C8H4Br2O2 (C2/c): calculated and measured properties

### Volume
| source | value | notes |
|---|---|---|
| rVV10 | 12.76 Å³/atom | calculated |
| LDA | 11.54 Å³/atom | calculated |
| r2SCAN+rVV10 | 12.67 Å³/atom | calculated |
| r2SCAN+D3(BJ) | 12.92 Å³/atom | calculated |
| SevenNet-0+D3(BJ) (machine-learned potential) | 12.77 Å³/atom | calculated |
| lab | 13.29 Å³/atom | 200 K, diffraction |